First-principles data

Compound, Symmetry, Functional, Calculated least direct gap [eV], Density [g/cm³], Energy above competing phases [meV/atom], measured
chalcostibite copper antimony disulfide, Pnma, r²SCANh, 1.56, 4.94, -12, "smallest direct gap 1.41 eV (orthorhombic chalcostibite, powder, UV-VIS-NIR diffuse reflectance), density 4.98 g/cm³ (orthorhombic)"